Computed values

Calculations on rock-salt sodium bromide (Fm-3m, #225) with GGA-PBE yield a Hill-averaged shear modulus GH of 11.30 GPa, a VRH Young's modulus of 28.41 GPa, a stiffness matrix element C11 of 38.56 GPa, a stiffness matrix element C12 of 9.92 GPa and a stiffness matrix element C44 of 9.64 GPa. As measured, it has a shear modulus of 11 GPa (cubic, 293 K, polycrystalline average calculated from single-crystal elastic data), a Young's modulus of 30 GPa (polycrystal, 298 K), a C11 of 39.7 GPa (300 K), a C12 of 9.9 GPa and a C44 of 10.7 GPa (4.2 K).
With PET-OMat-S (machine-learned potential), we obtain for LaLuO3 (lanthanum lutetium oxide) (P-6m2, #187) a Hill-averaged shear modulus GH of 32.16 GPa, a VRH Young's modulus of 87.45 GPa, a stiffness matrix element C11 of 138.8 GPa, a stiffness matrix element C12 of 92.91 GPa, a stiffness matrix element C13 of 45.18 GPa and a stiffness matrix element C33 of 313.4 GPa.
Calculations on Li2SiO3 (Cmc21) with GGA-PBEsol yield a Hill-averaged shear modulus GH of 50.46 GPa, a VRH Young's modulus of 124.9 GPa, a Voigt-Reuss-Hill Poisson ratio ν_VRH of 0.238, an isotropic aggregate VP of 7.608 km s⁻¹ and a polycrystalline transverse sound velocity of 4.463 km s⁻¹.
With PET-OMAD-S (machine-learned potential), we obtain for Sn5Si3 (P-43m, #215) a Hill-averaged shear modulus GH of 23.95 GPa, a VRH Young's modulus of 62.16 GPa, a highest zone-center phonon frequency of the computed cell of 323.4 1/cm, a mixing energy relative to Sn and Si in the Fd-3m structure of 127.3 meV per atom, a Voigt-Reuss-Hill Poisson ratio ν_VRH of 0.298 and a calculated Vickers hardness (empirical relation) of 3.616 GPa.
Calculations on Ta2Mo2CN (I-4m2) with MACE-MPA-0 (machine-learned potential) yield a Hill-averaged shear modulus GH of 74.14 GPa, a VRH Young's modulus of 200.2 GPa, a stiffness matrix element C11 of 462.5 GPa, a stiffness matrix element C12 of 172.0 GPa, a stiffness matrix element C13 of 201.1 GPa and a stiffness matrix element C33 of 194.2 GPa.
With GGA-PBEsol, we obtain for hexagonal diamond Si (P63/mmc) (+1.5% biaxial strain in the (10-10) plane) a Hill-averaged shear modulus GH of 60.37 GPa, a VRH Young's modulus of 146.3 GPa, an E_strain of 5.852 meV per atom, an avg. in-plane stress (+ = tension) of 3.067 GPa, a Voigt-Reuss-Hill Poisson ratio ν_VRH of 0.211 and an isotropic aggregate VP of 8.508 km s⁻¹. As measured, Si (Fd-3m) has a shear modulus of 66.6 GPa (isotropic aggregate from single-crystal data). As measured, unstrained Si (Fd-3m) has a Young's modulus of 161 GPa (polycrystal, approximate value), a Poisson's ratio of 0.28 (298 K) and a longitudinal speed of sound of 8.47 km/s.
With PET-OMAD-S (machine-learned potential), we obtain for VZrC2 (P4/mmm, #123) a Hill-averaged shear modulus GH of 158.5 GPa, a VRH Young's modulus of 393.3 GPa, a stiffness matrix element C11 of 463.8 GPa, a stiffness matrix element C12 of 184.9 GPa, a stiffness matrix element C13 of 104.9 GPa and a stiffness matrix element C33 of 556.2 GPa.
With PET-OMAD-S (machine-learned potential), we obtain for Li3Cu (Pm-3m) a Hill-averaged shear modulus GH of 11.89 GPa, a VRH Young's modulus of 31.11 GPa, a highest zone-center phonon frequency of the computed cell of 425.0 1/cm, a mixing energy relative to Li and Cu in the Fm-3m structure of 66.58 meV per atom, a Voigt-Reuss-Hill Poisson ratio ν_VRH of 0.307 and an isotropic aggregate VP of 4.265 km s⁻¹.
With GGA-PBEsol, we obtain for YKS2 (R-3m, #166) a Hill-averaged shear modulus GH of 30.26 GPa, a VRH Young's modulus of 74.82 GPa, a stiffness matrix element C11 of 97.21 GPa, a stiffness matrix element C12 of 26.09 GPa and a stiffness matrix element C13 of 26.01 GPa.
Calculations on Li2MgTl (Fm-3m) with PET-OMAD-S (machine-learned potential) yield a Hill-averaged shear modulus GH of 18.60 GPa, a VRH Young's modulus of 46.54 GPa, a stiffness matrix element C11 of 39.55 GPa, a stiffness matrix element C12 of 26.94 GPa, a stiffness matrix element C44 of 36.90 GPa and a Voigt-Reuss-Hill Poisson ratio ν_VRH of 0.251.
Calculations on HfTaZr2N4 (P-6m2, #187) with MACE-MPA-0 (machine-learned potential) yield a Hill-averaged shear modulus GH of 149.5 GPa, a VRH Young's modulus of 380.1 GPa, a stiffness matrix element C11 of 494.0 GPa, a stiffness matrix element C12 of 164.3 GPa, a stiffness matrix element C13 of 166.7 GPa and a stiffness matrix element C33 of 506.7 GPa.
Calculations on Al2GaN3 (I-4m2, #119) with GGA-PBEsol yield a Hill-averaged shear modulus GH of 113.6 GPa, a VRH Young's modulus of 286.0 GPa, a stiffness matrix element C11 of 388.8 GPa, a stiffness matrix element C12 of 50.74 GPa and a stiffness matrix element C13 of 155.8 GPa.
With GGA-PBE, we obtain for rock-salt lithium chloride (Fm-3m, #225) (at 5 GPa) a Hill-averaged shear modulus GH of 30.92 GPa, a VRH Young's modulus of 77.43 GPa, a stiffness matrix element C11 of 94.25 GPa, a stiffness matrix element C12 of 30.94 GPa and a stiffness matrix element C44 of 30.44 GPa. When LiCl (Fm-3m) at ambient pressure is measured, the shear modulus is 19.3 GPa, the C11 is 49.27 GPa (single crystal, 295 K) and the C12 is 23.1 GPa (single crystal, 300 K). When LiCl (NaCl structure, Fm-3m) at ambient pressure is measured, the Young's modulus is 47.97 GPa (polycrystal, 298 K, Voigt-Reuss-Hill average of single-crystal constants, from single-crystal elastic constants) and the C44 is 24.6 GPa (single crystal, 298 K, adiabatic, ultrasonic).
Calculations on AlCuCoNb (P4mm, #99) with MACE-MPA-0 (machine-learned potential) yield a Hill-averaged shear modulus GH of 75.11 GPa, a VRH Young's modulus of 195.2 GPa, a stiffness matrix element C11 of 218.1 GPa, a stiffness matrix element C12 of 115.2 GPa, a stiffness matrix element C13 of 131.7 GPa and a stiffness matrix element C33 of 286.0 GPa.
With PET-OMAD-S (machine-learned potential), we obtain for ilmenite-type magnesium metagermanate (at 12 GPa) a Hill-averaged shear modulus GH of 112.4 GPa, a VRH Young's modulus of 289.6 GPa, a stiffness matrix element C11 of 417.4 GPa, a stiffness matrix element C12 of 179.0 GPa, a stiffness matrix element C13 of 136.5 GPa and a stiffness matrix element C33 of 332.8 GPa.
With GGA-PBEsol, we obtain for ZnTe (zinc telluride) a Hill-averaged shear modulus GH of 24.14 GPa, a VRH Young's modulus of 62.60 GPa, a stiffness matrix element C11 of 72.26 GPa, a stiffness matrix element C12 of 40.87 GPa, a stiffness matrix element C44 of 32.21 GPa and a Voigt-Reuss-Hill Poisson ratio ν_VRH of 0.297. In experiments on it, the shear modulus is 23.5 GPa, the Young's modulus is 61 GPa (literature aggregate value), the C11 is 71.34 GPa (cubic, single crystal, 298 K, constant E), the C12 is 40.7 GPa (300 K), the C44 is 31.2 GPa (300 K) and the Poisson's ratio is 0.31.